We ran r2SCAN+rVV10 on a neutral Mn vacancy in a sheet of MnAsSe4 (36-atom cell, from the pure elements) (remark: doubtful: it includes the strain energy of another functional's geometry) and found that its formation energy E_f is 4.91 eV.

We ran EAM (force field) on Ag4Al3 (space group Fmmm) and found that its cell volume per atom is 17.5 A^3/atom.

When a neutral sulfur vacancy (V(S)) (site 2 of 6) in Cd2Zn5S6Te (space group R3m) (calculated in a cell of 42 atoms) is calculated with r²SCAN, the avg. 1NN radial relaxation around the defect (+ outward, − inward) is -0.182 Å and the greatest distance moved by any host atom is 0.638 Å.

When MgOsO4 (space group Cmmm) is calculated with MS-B86bl, the cell volume per atom is 11.2 A^3/atom.

We ran GGA-PBEsol on the (100) surface of BaScSn (space group P4/nmm) (7.4 Å film) and found that its near-Fermi-level density of states (DOS, window half-width ≈ 0.2 eV) is 1.479 states/eV per atom.

When a neutral gallium vacancy (V(Ga)) in ScTi2Ga4 (space group I4/mmm) (calculated in a cell of 28 atoms) is calculated with r²SCAN, the near-Fermi-level density of states (DOS, window half-width ≈ 0.4 eV) is 0.771 states/eV per atom.

We ran WC on Li (space group Im-3m) and found that its cell volume per atom is 20.3 A^3/atom. Measurements on it find a volume of 21.61 Å³/atom (293 K, diffraction).

We ran HSEsol on Ir substituting for S (site 2 of 3) in TiS3 (space group P21/m) (1 in 24) (remark: doubtful) and found that its calculated largest spacing between adjacent energy levels near the Fermi level is 0.793 eV. As measured, undoped TiS3 (P21/m) has an optical gap of 1.0 eV (rounded literature value).

When the AuAg4Al (010) surface (space group Cmmm) (12.5 Å thick) is calculated with HSE03 (remark: doubtful: it includes the strain energy of another functional's geometry), the E_surf is 0.94 J/m^2.

When a neutral carbon vacancy (V(C)) (next to 4 Hf and 2 Ti) in HfTi2C2N (space group I4mm) (calculated in a cell of 30 atoms) is calculated with optPBE-vdW, the near-Fermi-level density of states (DOS, window half-width ≈ 0.4 eV) is 0.280 states/eV per atom.

When a 2D sheet of Hf3SSe2Te3 (space group R3) (thickness 1 layer) is calculated with BEEF-vdW, the formation enthalpy is -1.05 eV/atom.

We ran optPBE-vdW on the (100) surface of CaRhCoP2 (space group I-4m2) (5.8 Å film) and found that its work function φ is 4.33 eV.

When In substituting for Ga in Ti2GaN (space group P63/mmc) (1 in 8) is calculated with GGA-PBEsol, the near-Fermi-level density of states (DOS, window half-width ≈ 0.4 eV) is 0.439 states/eV per atom.

We ran HISS on a 2D sheet of MnSbTe (space group P3m1) (thickness 1 layer) and found that its largest local magnetic moment (spin contribution) is 4.032 μ_B.

We ran r²SCAN on a chlorine atom occupying a sulfur lattice site (Cl(S)) in CuIn2AsS2 (space group I-4m2) (1 of 10 replaced) and found that its cell parameter a is 4.154 Å, its unit cell dimension c is 16.81 Å, its mean dopant-site bond length (CN = 4) is 2.850 Å and its per-atom volume change ΔV/V_0 is 2.609 %.

We ran DSH on a neutral Zn vacancy in Zn2SnSe4 (space group P-42m) (28-atom cell) and found that its calculated largest spacing between adjacent energy levels near the Fermi level is 1.425 eV, its calculated HOMO-LUMO gap is 1.425 eV, its M_tot per cell is 2 μ_B and its largest local magnetic moment (spin contribution) is 0.329 μ_B.

When LiCu6Al (space group Amm2) is calculated with r²SCAN, the cell parameter a is 4.194 Å, the unit-cell edge length b is 5.117 Å, the unit cell dimension c is 8.845 Å, the ρ is 7.265 g/cc, the average distance from each atom to its closest neighbor is 2.537 Å and the average distance between Li and its 12 nearest neighbours is 2.564 Å.

We ran r²SCAN on SbIn3S6 (space group P21/m) and found that its formation enthalpy is -0.62 eV/atom.

When a neutral silver-on-gold antisite (Ag(Au)) in HfAuAg (space group P4/nmm) (24-atom supercell, elemental reference states) is calculated with r²SCAN, the formation energy E_f is 0.84 eV.

When a neutral gallium interstitial (Ga(i)) in In4Ga2AlAs7 (space group Cm) (42-atom supercell, elemental reference states) is calculated with mBEEF (remark: doubtful: it includes the strain energy of another functional's geometry), the formation energy E_f is 2.52 eV.

When the Ni2Zn2Ge (10-10) surface (space group P-3m1) (10.2 Å thick) is calculated with r²SCAN, the E_surf is 1.72 J/m^2.

We ran WC on the MgCd2HgTe4 (11-20) surface (space group R3m) (4.6 Å thick) and found that its conduction band minimum below the vacuum level is 3.26 eV.

We ran HSE on Pb substituting for In in H2InAsO5 (space group P-1) (1 in 4) and found that its substitution energy E_sub is 3.06 eV.

We ran GGA-PBEsol on the Mg2Zn3S4Te (11-20) surface (space group R3m) (5.9 Å thick) and found that its E_surf is 0.39 J/m^2.